According to revPBE0, cesium on the potassium site (CsK) (next to 6 Br) in K$_5$HBr$_4$ in I4/mmm, no. 139 (1 in 15) has a calculated widest gap in the density of states around E$_F$ of 5.012 eV and a calculated HOMO-LUMO gap of 5.012 eV.
According to r2SCAN50, Bi$_6$PbPtI$_{12}$ in R$\bar{3}$, no. 148 has a calculated widest gap in the density of states around E$_F$ of 3.770 eV and a calculated HOMO-LUMO gap of 3.770 eV.
At the M06-HF level, platinum on the tin site (PtSn) in stannite SnHgCu$_2$Se$_4$ (1 in 4) shows a calculated widest gap in the density of states around E$_F$ of 0.998 eV and a calculated HOMO-LUMO gap of 0.000 eV. In the lab, undoped SnHgCu2Se4 (stannite, I-42m) shows a band gap of 0.17 eV (300 K, direct).
According to HSE06 hybrid DFT, antimony on the phosphorus site (SbP) (site 3 of 3) in Na$_2$Ge$_3$P$_3$ in P$\bar{1}$, no. 2 (1 in 18) (remark: doubtful: the cell isn't fully relaxed) has a calculated widest gap in the density of states around E$_F$ of 1.696 eV and a calculated HOMO-LUMO gap of 1.696 eV.
According to HSE06 hybrid DFT, Sb substituting for Te (site 5 of 6) in Mg3CdZn2Te6 in P1 (1 in 24) has a calculated widest gap in the density of states around E$_F$ of 1.238 eV, a calculated HOMO-LUMO gap of 0.673 eV, a total spin magnetic moment of the cell of 1 μB and a max. atomic spin moment m$_s$ of 0.302 μB.
According to DFT (PBEsol), GaAlPAs in Pmm2 has a calculated widest gap in the density of states around E$_F$ of 1.119 eV and a calculated HOMO-LUMO gap of 1.119 eV.
According to TPSSh, Ba$_3$SiO in Imma, no. 74 has a calculated widest gap in the density of states around E$_F$ of 0.332 eV and a calculated HOMO-LUMO gap of 0.332 eV. As measured, Ba3SiO (orthorhombic inverse perovskite, Pnma) has a band gap of 0.62 eV (ceramic, 300 K, diffuse reflectance).
At the B1WC level, a neutral O vacancy (next to 2 Ti and 2 V) in V4HfTiO10 in Amm2 (48-atom cell) shows a calculated widest gap in the density of states around E$_F$ of 1.586 eV, a calculated HOMO-LUMO gap of 1.586 eV, a total spin magnetic moment of the cell of 24 μB and a max. atomic spin moment m$_s$ of 1.848 μB.
At the DFT-LDA level, indium on the boron site (InB) in BiBaBS$_4$ in P$\bar{1}$, no. 2 (1 in 6) shows a calculated widest gap in the density of states around E$_F$ of 1.507 eV and a calculated HOMO-LUMO gap of 1.507 eV. In experiments on undoped BiBaBS4 (C2/m), the band gap is 2.34 eV (experimental value quoted from Geng et al.).
At the HISS level, a neutral nitrogen antisite on the carbon site (NC) in NaHCN$_2$ in Pbcm, no. 57 (40-atom cell) shows a calculated widest gap in the density of states around E$_F$ of 3.848 eV, a calculated HOMO-LUMO gap of 3.848 eV, a total spin magnetic moment of the cell of 1 μB and a max. atomic spin moment m$_s$ of 0.297 μB.
According to HSE06 hybrid DFT, Zr substituting for Bi in BiGaO3 in Pcca (1 in 8) has a calculated widest gap in the density of states around E$_F$ of 1.679 eV, a calculated HOMO-LUMO gap of 0.978 eV, a total spin magnetic moment of the cell of 1 μB and a max. atomic spin moment m$_s$ of 0.119 μB.
According to HSE06 hybrid DFT, HgKC$_2$N$_2$I in Cmcm, no. 63 has a calculated widest gap in the density of states around E$_F$ of 3.617 eV and a calculated HOMO-LUMO gap of 3.617 eV.
At the HISS level, Rh substituting for Pt in Fr2PtH2 in I4/mmm (1 in 5) (remark: doubtful) shows a calculated widest gap in the density of states around E$_F$ of 1.370 eV.
According to HSE06 hybrid DFT, carbon on the oxygen site (CO) (next to 1 Ge) in Bi$_2$Ge$_3$O$_9$ in P6$_3$/m, no. 176 (1 in 18) has a calculated widest gap in the density of states around E$_F$ of 2.852 eV, a calculated HOMO-LUMO gap of 2.852 eV, a total spin magnetic moment of the cell of 2 μB and a max. atomic spin moment m$_s$ of 1.073 μB.
According to HISS, Re substituting for Li in LiNbO2 in P63/mmc (1 in 8) has a calculated widest gap in the density of states around E$_F$ of 1.640 eV and a calculated HOMO-LUMO gap of 1.640 eV.
At the SG4 level, W substituting for Cd in chalcopyrite CdSiAs2 in I-42d (1 in 8) shows a calculated widest gap in the density of states around E$_F$ of 0.409 eV and a calculated HOMO-LUMO gap of 0.122 eV. Experimentally, undoped CdSiAs2 (chalcopyrite, I-42d) has a band gap of 1.6 eV (298 K).
According to r2SCAN+rVV10, CrInBF$_6$ in P1, no. 1 has a calculated widest gap in the density of states around E$_F$ of 1.740 eV and a calculated HOMO-LUMO gap of 1.740 eV.
According to HSE06 hybrid DFT, gallium on the tin site (GaSn) (site 2 of 4) in Sn$_8$GeSi$_7$ in P$\bar{4}$, no. 81 (1 in 16) has a calculated widest gap in the density of states around E$_F$ of 0.524 eV and a calculated HOMO-LUMO gap of 0.000 eV.
At the vdW-DF-cx level, orthorhombic InS in Pnnm (remark: doubtful: the k-points may have missed a band edge, or a crossing of bands) shows a calculated widest gap in the density of states around E$_F$ of 1.076 eV and a calculated HOMO-LUMO gap of 1.076 eV. Measurements on InS (Pnnm) find a band gap of 1.9 eV (orthorhombic).
At the HSE06 hybrid DFT level, wolframite-type scandium niobate in P2/c, no. 13 shows a calculated widest gap in the density of states around E$_F$ of 5.136 eV and a calculated HOMO-LUMO gap of 5.136 eV. When ScNbO4 (P2/c) is measured, the optical gap is 4.8 eV (from a fit with excitons, not a Tauc plot, at room temperature, by diffuse reflectance, on a powder).
At the HSE06 hybrid DFT level, KNbO3 in P4mm shows a calculated widest gap in the density of states around E$_F$ of 2.897 eV and a calculated HOMO-LUMO gap of 2.897 eV.
At the HSE06 hybrid DFT level, a neutral oxygen-site vacancy (VO) (site 2 of 2) in AlRuBa$_2$O$_6$ in R$\bar{3}$m, no. 166 (40-atom cell) (remark: not the ground state) shows a calculated widest gap in the density of states around E$_F$ of 0.372 eV, a calculated HOMO-LUMO gap of 0.175 eV, a total spin magnetic moment of the cell of 10 μB and a max. atomic spin moment m$_s$ of 1.790 μB.
At the r2SCAN+rVV10 level, a neutral oxygen-site vacancy (VO) (site 2 of 3) in PbSnO$_3$ (lead metastannate) in C2/c, no. 15 (40-atom cell) shows a calculated widest gap in the density of states around E$_F$ of 1.675 eV and a calculated HOMO-LUMO gap of 1.675 eV. Measurements on undoped PbSnO3 (Fd-3m) find a band gap of 2.8 eV (powder, UV-vis diffuse reflectance).
According to HSE06 hybrid DFT, a neutral cadmium antisite on the lead site (CdPb) (next to 5 S and 1 Te) in Cd$_2$Pb$_2$S$_3$Te in P1, no. 1 (32-atom cell) has a calculated widest gap in the density of states around E$_F$ of 1.259 eV and a calculated HOMO-LUMO gap of 1.259 eV.